Q: What does HSE give for TaVIr2O8 [Immm] (-1% biaxial strain in the (001) plane)?
A: The average DOS within approximately ±0.4 eV of the Fermi level is 0.117 states/eV per atom and the maximum spin magnetic moment on a single atom is 1.037 Bohr magnetons.

Task: estimate the GGA-PBEsol result for cubic Ni₂Bi [Fd3̄m] (remark: without LO-TO splitting).
Answer: highest Γ-point phonon frequency 264 cm⁻¹

Task: estimate the HSE result for rhombohedral Ga₂Al₂P₃As [R3m].
Answer: calculated bandgap energy 2.10 eV

Q: What does HSE give for rhombohedral ordered Ge₀.₄Sn₀.₆ [R3m] (+1.5% isotropic strain within the (0001) plane)?
A: The V/N is 30.7 Å³/atom.

Q: What does GFN1-xTB (tight binding) give for anatase TiO₂ [I4₁/amd] (+4.5% [100]/[001] shear strain)?
A: The calculated lowest direct bandgap is 1.804 eV.
When unstrained TiO2 (anatase, I41/amd) is measured, the smallest direct gap is 3.98 eV (experiment quoted from earlier work).

Task: estimate the HSE result for CaCoCu2 [R3m].
Answer: minimum optical phonon frequency ω_min at the Γ point (imaginary modes negative) 70.67 cm⁻¹

Q: What does HSE give for rock-salt SrO?
A: The calculated bandgap energy is 4.72 eV.
When it is measured, the band gap is 5.8 eV.

Q: What does GGA-PBEsol give for orthorhombic Ta₄ZrNbW₂Co₄ [Amm2] (+0.75% isotropic strain within the (001) plane)?
A: The V/N is 15.1 Å³/atom.

Task: estimate the HSE result for orthorhombic CoCuPd₈ [Cmmm] (at 9 GPa).
Answer: average DOS within approximately ±0.2 eV of the Fermi level 0.499 states/eV per atom, spin polarisation of the electronic states near the Fermi level -61.87 % and maximum spin magnetic moment on a single atom 2.519 Bohr magnetons

Q: What does HSE give for monoclinic Mg₂SnGeAs₂P₂ [C2]?
A: The calculated bandgap energy is 1.87 eV.

Task: estimate the MACE-MPA-0 (machine-learned potential) result for tetragonal Na₂CdGeS₄ [I4̄].
Answer: minimum optical phonon frequency ω_min at the Γ point (imaginary modes negative) 72.89 cm⁻¹

Q: What does MS2 give for tetragonal Al₄NPAs₂ [P4̄2m] (-1% isotropic strain within the (001) plane)?
A: The strain energy is 1.809 meV atom⁻¹ and the average in-plane stress (tensile positive) is -1.587 GPa.

Q: What does PET-MAD-S 1.6 (machine-learned potential) give for cubic Mg₄LaY [F4̄3m] ((110)-plane biaxial strain: -4.5%, cell clamped out of plane)?
A: The minimum optical phonon frequency ω_min at the Γ point (imaginary modes negative) is 91.13 cm⁻¹.

Q: What does HSE give for tetragonal Tl₂GeCl₅Br [I4mm]?
A: The calculated bandgap energy is 2.95 eV.

Task: estimate the r²SCAN result for Rb2Ca2AsSb [P4mm].
Answer: maximum phonon frequency at Γ (simulation cell) 241.4 cm⁻¹

Task: estimate the GGA-PBEsol result for Ir2SbAsSe2 [P21] (-0.75% uniaxial strain along [001]).
Answer: strain energy 0.946 meV atom⁻¹ and uniaxial tensile stress (negative in compression) -2.178 GPa

Task: estimate the HISS result for orthorhombic TaTiAu₈ [Cmmm].
Answer: calculated bandgap energy 0.00 eV

Q: What does rVV10 give for trigonal Cu₂ThBr₆ [P3̄1m]?
A: The me* is 0.34 m_e.

Task: estimate the HSE result for orthorhombic SnO₂ [Pnma].
Answer: calculated bandgap energy 2.82 eV
When SnO2 (rutile, P42/mnm) is measured, the band gap is 3.5 eV.

Q: What does HSE give for orthorhombic Zr₂Co₂Ag [Immm] (cell parameters taken from Zr₂Co₂Cu) (remark: without LO-TO splitting)?
A: The highest Γ-point phonon frequency is 366 cm⁻¹.

Q: What does CHGNet 0.3.0 (machine-learned potential) give for cubic ZnPd₂Cu [Fm3̄m] (+0.8% isotropic strain within the (110) plane) (remark: without LO-TO splitting)?
A: The highest Γ-point phonon frequency is 159 cm⁻¹.

Q: What does HSE give for triclinic CsVSSe₂ [P1̄]?
A: The ΔEf is -1.09 eV per atom.

Task: estimate the PET-MAD-S 1.6 (machine-learned potential) result for rhombohedral In₅P₃AsSb [R3m].
Answer: minimum optical phonon frequency ω_min at the Γ point (imaginary modes negative) 30.72 cm⁻¹, κl,avg (300 K) 11.72 W m⁻¹ K⁻¹, in-plane (⊥ c) lattice thermal conductivity at room temperature 13.68 W m⁻¹ K⁻¹, κL,c(300 K) 7.808 W m⁻¹ K⁻¹ and mean phonon thermal conductivity κph at room temperature, excluding phonon-isotope scattering 11.76 W m⁻¹ K⁻¹

Task: estimate the PET-OMAD-S (machine-learned potential) result for tetragonal SrZrPd₂ [P4/mmm] (-1% isotropic strain within the (001) plane).
Answer: minimum optical phonon frequency ω_min at the Γ point (imaginary modes negative) 69.19 cm⁻¹